indium gallium arsenide InGa3As4 [I-42m, tetragonal] by r2SCAN meta-GGA => average volume per atom 24.1 Å^3/atom
CuAsSe [Pnma] by r2SCAN meta-GGA => calculated density 5.62 g cm⁻³, E_hull (compound itself excluded from the hull) -33 meV atom⁻¹, cohesive energy per atom 3.27 eV atom⁻¹; vs observed: CuAsSe (Pbcn): density = 5.5 g/cm³ (single crystal, measured density)
barium yttrium indium telluride Ba2YInTe5 [Cmc21, orthorhombic] by HSE06 hybrid DFT => average volume per atom 36.9 Å^3/atom; vs observed: volume = 35.49 Å³/atom (153 K, diffraction)
yttrium bismuth nickel oxide Y15Bi16NiO48 [P1, triclinic] by r2SCAN meta-GGA (remark: with spin-orbit coupling) => E_hull (compound itself excluded from the hull) 96 meV atom⁻¹
intermetallic SmCuCd [P-62m, hexagonal] by r2SCAN meta-GGA => average volume per atom 21.5 Å^3/atom
HfTa3C4 [Cmmm] by r2SCAN meta-GGA => net spin moment 0.00 Bohr magnetons per atom
15R-zinc(II) sulfide, zinc-site silver by the study of a defect (r²SCAN, against HSE06's band edges, with one trapped carrier's self-interaction removed) => ΔHf of the defect at EF = E_VBM + Eg/2 in its most favorable growth limit 0.18 eV
calcium-ferrite-type CaGa2O4 [Pnma, orthorhombic] by r²SCAN (on a learned potential's structures, which DFT didn't relax again where its forces were small, with any size correction from that potential's own relaxations) => migration energy Em of Cu_i along the easiest route 0.466 eV
silver gallium aluminum sulfide Ag8GaAl7S16 [I-4, tetragonal] by r2SCAN meta-GGA => net spin moment 0.00 Bohr magnetons per atom
intermetallic IrZn4 [I4/m, tetragonal], (101) face by DFT (PBEsol) => γ_surf 1.38 J m-2
intermetallic Ba2Sn [Pnma, orthorhombic], (100) face by r²SCAN+rVV10 => γ_surf 0.59 J m-2
enargite-type copper thiophosphate by the study of doping limits (r²SCAN, against HSE06's band edges) => n-type pinning energy below the CBM 1.071 eV, lowest Fermi level attainable by p-type doping, referenced to the VBM -1.14 eV